Computed values

compound	space group	case	method	volume [Å³ per atom]	experiment
NbWSe2Te2	P3m1	-1% biaxial strain in the (0001) plane	DFT-LDA	22.0	-
MnCoPdNi	Pmm2	-1% biaxial strain in the (001) plane	DFT (PBE)	12.7	-
ZrS₂	Pa3̄	-	GFN1-xTB (tight binding)	20.8	-
Y2MnNiO6	P-6m2	-	MACE-MPA-0 (machine-learned potential)	12.9	-
KNbO₃	P4mm	uniaxially strained by +1.6% along [100]	DFT (PBE)	13.5	unstrained KNbO3 (P4mm): volume 12.98 Å³/atom (diffraction)
BaSnS₂	R3̄m	-	DFT (PBEsol)	28.1	BaSnS2 (P21/c): volume 28.57 Å³/atom (diffraction)
VWO₅	Amm2	-	DFT (r2SCAN)	12.5	-
InBAsSb	R3m	-	DFT (PBEsol)	20.7	-
In₂AlN₃	Immm	-	SevenNet-l3i5+D3(BJ) (machine-learned potential)	11.3	-
VTi2ZrN4	P2/m	+2% biaxial strain in the (010) plane	PET-OMat-S (machine-learned potential)	10.4	-
fully lithiated graphite (LiC₆)	-	ε_biax = -3% in the (0001) plane	PET-OMAD-S (machine-learned potential)	7.9	-
RuCoSi₄	R3̄m	pressurized to 2 GPa	DFT (PBEsol)	13.5	-
GeSi₂	Imm2	pressurized to 2 GPa	DFT (PBEsol)	20.5	-
PtNiAl₃	P3m1	pressurized to 8 GPa	TPSS	14.2	-
HfRuN	Pm	-	DFT (r2SCAN)	13.3	-
CuAl	Fd-3m	-	DFT (PBEsol)	13.4	CuAl (C2/m): volume 14.03 Å³/atom (diffraction)